Simulation summary

At the MACE-MPA-0 (machine-learned potential) level, an orthorhombic Pd₅NiGeSi₂(010) slab (Amm2) (16.9 Å thick film) shows a γ_surf of 1.38 J/m².
According to r²SCAN, a Nb-on-vanadium substitution (Nb_V) in palmierite-type strontium orthovanadate (1/4 substitution) (remark: doubtful) has a substitution energy E_sub of 0.12 eV.
According to BEEF-vdW, orthorhombic HfZrW₂Ag₂ (Imma) (remark: doubtful: it includes the strain energy of another functional's geometry) has an E_mix (ref. HfWAg and ZrWAg, both P4/nmm) of 11.92 meV per atom.
According to vdW-DF3-opt2, a rhombohedral In₃GaAsSb₃(112̄0) slab (R3m) (11.2 Å thick film) (remark: doubtful: it includes the strain energy of another functional's geometry) has a γ_surf of 0.50 J/m².
According to HSE06, a cubic Ca₃Ni₄In₄(001) slab (I4̄3m) (11.5 Å thick film) has a DOS within ~0.2 eV of EF of 0.435 states/eV per atom.
According to r²SCAN, Au5Sn (R32) has a DOS within ~0.4 eV of EF of 0.271 states/eV per atom.
At the LDA level, a cubic ordered NbW₀.₅Mo₀.₅(110) slab (Fm3̄m) (9.0 Å thick film) (remark: doubtful: it includes the strain energy of another functional's geometry) shows a γ_surf of 3.14 J/m².
According to HSE06, Lu substituting for Y (next to 8 Mg and 6 Y) in SrMg5Y4 (P4/mmm) (1 in 16) has a DOS within ~0.4 eV of EF of 0.789 states/eV per atom.
At the CAM-B3LYP level, Li3TaNb2Co3Al3 (Cc) shows an average volume per atom of 13.1 Å3/atom.
According to rVV10, trigonal Lu₂CAt₂ (P3̄m1) has an average volume per atom of 27.2 Å3/atom.
According to r²SCAN, the (010) surface of Ta5Mo (Cmmm) (6.9 Å film) has a work function φ of 4.87 eV.
According to HSE03, tetragonal AgZn₂BO₄ (I4̄2m) has a calculated smallest direct gap of 2.824 eV.
At the r²SCAN level, F substituting for O (site 3 of 3) in Sc6O5 (C2/m) (1 in 15) shows a DOS within ~0.4 eV of EF of 0.480 states/eV per atom.
According to r²SCAN, an orthorhombic La₂CuSn₆(010) slab (Amm2) (8.9 Å thick film) has a calculated band-gap energy of 0.00 eV.
According to r²SCAN, a P-on-N substitution (P_N) in rhombohedral Ba₄N₂FBr (R3̄m) (1/8 substitution) has a lattice parameter a of 4.138 Å, a c-axis lattice parameter of 43.55 Å, an average distance from the dopant site to its 6 nearest neighbors of 3.012 Å and a volumetric strain based on volume per atom of 3.439 %.
At the PBEsol level, a neutral Au vacancy defect (Vac_Au) (site 2 of 3) in tetragonal MnAu₇ (I4/mmm) (32 atoms per supercell) shows an average outward displacement of the defect's nearest neighbors of -0.054 Å and a max. displacement of host atoms of 0.111 Å.
According to PBEsol, Y2Sc6Sb3As5 (Imm2) has an E_mix (ref. YSc₃Sb₄ and YSc₃As₄, both Cmmm) of 56.70 meV per atom.
At the HSE06 level, an orthorhombic rubidium hydrogen sulfide(100) slab (Cmcm) (7.3 Å thick film) shows a γ_surf of 0.15 J/m².
At the DD-RSH-CAM level, a Ge-on-N substitution (Ge_N) in orthorhombic AgCNS (Pnnm) (1/8 substitution) (remark: doubtful) shows a calculated maximum gap around the Fermi energy of 2.326 eV. In experiments on AgCNS (C2/c), the band gap is 3.4 eV (powder, nanostructure, diffuse reflectance).
According to LDA, a tetragonal ordered Ta₂W₀.₅Mo₀.₅(110) slab (P4/mmm) (4.5 Å thick film) (remark: doubtful: it includes the strain energy of another functional's geometry) has a γ_surf of 2.96 J/m².
According to r²SCAN, orthorhombic Ti₆MoWSi₈ (Cmmm) has an average distance between W and its 12 nearest neighbours of 2.753 Å.
According to evGW@r2SCAN, a Pb-on-Ca substitution (Pb_Ca) in monoclinic monocalcium aluminate (P2₁/m) (1/4 substitution) has a calculated maximum gap around the Fermi energy of 6.566 eV and a calculated energy of the lowest unoccupied state relative to the highest occupied state of 6.566 eV.
According to r²SCAN, a Co-on-Fe substitution (Co_Fe) in a sheet of Fe₂NiTe₂ (1/8 substitution) (remark: doubtful) has a work function φ of 4.36 eV.
According to HSE06, an In-on-Ru substitution (In_Ru) (14-fold site) in tetragonal Ru₂PtNiAl₄ (P4mm) (1/8 substitution) has a substitution energy E_sub of 2.12 eV.
At the HSE06 level, monoclinic Mg₃ZnIn (C2/m) shows a DOS within ~0.4 eV of EF of 0.340 states/eV per atom.
According to WC, a Ge-on-In substitution (Ge_In) in a sheet of InSbO₃ (1/6 substitution) has an ionization potential of 3.16 eV.
According to HISS, a (112̄0) surface slab of InAl₂NAs₂ (film thickness ~8 Å, plane indexed on the ordered lattice) (remark: doubtful: the k-points may have missed a band edge, or a crossing of bands) has a calculated band-gap energy of 2.01 eV.
According to r²SCAN, a Mg-on-Mn substitution (Mg_Mn) (site 1 of 2) in rhombohedral BiInMn₂O₆ (R3) (1/8 substitution) has a net magnetic moment of the simulation cell (spin only) of 27 Bohr magnetons and a largest local spin magnetic moment μ_spin of 3.958 Bohr magnetons.
According to r²SCAN, monoclinic Sc₈Pd₄AgHgIn₂ (P2/m) has an E_f of -0.67 eV/atom.
At the HSE06 level, a tetragonal PtCu₄(110) slab (I4/mmm) (5.8 Å thick film) shows a DOS within ~0.2 eV of EF of 0.299 states/eV per atom.
At the PET-OMAD-S (machine-learned potential) level, a hexagonal YCu₃Ga₂(101̄0) slab (P6₃/mmc) (10.6 Å thick film) shows a γ_surf of 1.61 J/m².
According to BEEF-vdW, an Al-on-Ge substitution (Al_Ge) (site 2 of 2) in orthorhombic MnFe₂Ge₃ (Cmmm) (1/18 substitution) has a DOS within ~0.4 eV of EF of 0.636 states/eV per atom, a degree of spin polarisation around EF of -35.65 %, a net magnetic moment of the simulation cell (spin only) of 29.75 Bohr magnetons and a largest local spin magnetic moment μ_spin of 2.135 Bohr magnetons.